crystal & space group & system & theory & remark & result & lab value \\
\hline
β-lithium gallium oxide & - & (100) surface plane, 10.8 Å thin film & DFT (PBEsol) & - & mean distance to the closest neighbouring atom 1.825 angstrom; distance between the top and bottom atomic planes of the slab 9.023 angstrom; shortest nearest-neighbor distance 1.762 angstrom & - \\
Ca₃CTe & Pm3̄m, No. 221 & - & MACE-MPA-0 (machine-learned potential) & - & G_VRH 26.21 GPa; Young's modulus (Voigt–Reuss–Hill average) 64.77 GPa; elastic constant C11 70.36 GPa; elastic constant C12 25.99 GPa; elastic constant C44 29.30 GPa; isotropic Poisson ratio (VRH) 0.235 & - \\
Ga2TeSe & R3m & I substituting for Te, under -1% of biaxial strain in the (0001) plane (on the ordered crystal's own axes), 1 in 7 & rSCAN & - & calculated widest band gap in the vicinity of the Fermi level 0.689 eV; calculated HOMO-LUMO energy gap ΔEHL 0.000 eV & GaTe0.5Se0.5 (alloy, monoclinic, C2/m): band gap 1.8 eV (nanostructure, photoluminescence) \\
ordered Hf₀.₅Ti₀.₅C & R3̄m, No. 166 & - & LAK & - & mean density of states in a window of roughly ±0.4 eV centred on EF 0.126 states/eV per atom & - \\
Mg₂SnSiN₄ & I4̄, No. 82 & neutral tin on the silicon site (Sn_Si), 32-atom host supercell, chemical potentials taken from the elemental phases & PET-OMat-S (machine-learned potential) & - & formation enthalpy 3.7 eV & - \\
ordered PbSe₀.₅Te₀.₅ & R3̄m, No. 166 & (112̄0) surface plane, 8.9 Å thin film & DFT-LDA & doubtful: it includes the strain energy of another functional's geometry & E_surf 0.5 J/m2 & - \\
tetrapalladium sulfide (Pd₄S) & P4̄2₁c, No. 114 & - & r2SCAN meta-GGA & - & ΔEf -0.2 eV/atom & formation enthalpy -16.5 kcal/mol (298 K) \\
MnCoB₂ & I4̄m2, No. 119 & neutral boron vacancy (V_B) (site 2 of 2), 32 atoms per supercell & DFT (PBEsol) & - & maximum host-atom displacement 0.055 angstrom & - \\
CsCu₄As₃ & P4/mmm, No. 123 & - & DFT (PBE) & - & unit-cell parameter a 4.119 angstrom; unit cell dimension c 10.13 angstrom & - \\
ordered In₀.₆Ga₀.₄As & Imm2, No. 44 & - & r2SCAN meta-GGA & - & unit-cell parameter a 4.190 angstrom; lattice constant b 21.04 angstrom; unit cell dimension c 5.918 angstrom; ρ_calc 5.465 g/cm^3; mean distance to the closest neighbouring atom 2.522 angstrom; shortest nearest-neighbor distance 2.455 angstrom & - \\
ZnWO4 & P2/c & neutral F interstitial, 24-atom cell, from the pure elements & DFT (PBEsol) & - & formation enthalpy 1.3 eV & - \\
CsCl-type MgRh & Pm3̄m, No. 221 & (110) surface plane, 6.6 Å thin film & DFT (PBE) & - & E_surf 1.6 J/m2 & - \\
Ag₃Sn & - & (100) film, ca. 7 Å thick, outermost silver exchanged for palladium & DFT (PBEsol) & - & mean distance to the closest neighbouring atom 2.764 angstrom; thickness t measured between outermost atomic centres 4.843 angstrom; minimum distance d_min from a substitution site to any atom in the rest of the slab 2.717 angstrom & - \\
AgCu₂Al & Cmmm, No. 65 & cobalt substituting for copper (Co_Cu), substituted fraction x = 1/16 & DFT (PBE) & - & unit-cell parameter a 5.570 angstrom; lattice constant b 7.007 angstrom; unit cell dimension c 2.897 angstrom; mean dopant–neighbour distance over the 12 closest atoms 2.700 angstrom; volume change per atom -0.440 % & - \\
Lu2HgS4 & Fd-3m & - & SevenNet-l3i5 (machine-learned potential) & - & V/N 25 Å3/atom & - \\
Sn₂SiGeO₈ & Immm, No. 71 & - & r²SCAN+rVV10 & - & V/N 10 Å3/atom & - \\
SrNi2As2 & I4/mmm & (100) surface, 8.3 Å film & DFT (PBE) & - & mean distance to the closest neighbouring atom 2.478 angstrom; distance between the top and bottom atomic planes of the slab 6.806 angstrom; shortest nearest-neighbor distance 2.296 angstrom & - \\
molybdic oxide-II & - & tungsten substituting for molybdenum (W_Mo), substituted fraction x = 1/8 & rev-vdW-DF2 & - & substitution energy -0.5 eV & - \\
rutile-type zirconium oxide & P4₂/mnm, No. 136 & (100) surface plane, 9.8 Å thin film & DFT (PBE) & - & EA 3.6 eV & ZrO2 (phase not stated): electron affinity 2.07 eV \\
2H-MoSe2 & P63/mmc & W substituting for Mo, 1 in 8 & PET-OMat-S+D3(BJ) (machine-learned potential) & - & substitution energy 0.4 eV & - \\
InGa₂AlO₆ & Cm, No. 8 & neutral oxygen vacancy (V_O) (next to 2 Ga and 1 In), 30-atom host supercell, chemical potentials taken from the elemental phases & MACE-MPA-0 (machine-learned potential) & - & formation enthalpy 3.4 eV & - \\
HgZnSeTe & P3m1 & Sb substituting for Te, 1 in 9 & SevenNet-0 (machine-learned potential) & - & substitution energy 0.4 eV & - \\
B1 germanium carbide & - & (001) surface plane, 19.5 Å thin film & r2SCAN meta-GGA & - & E_surf 0.8 J/m2 & - \\
ordered GeSe₀.₅S₀.₅ & - & sheet & optB86b-vdW & - & ionization potential (IP) 4.5 eV & - \\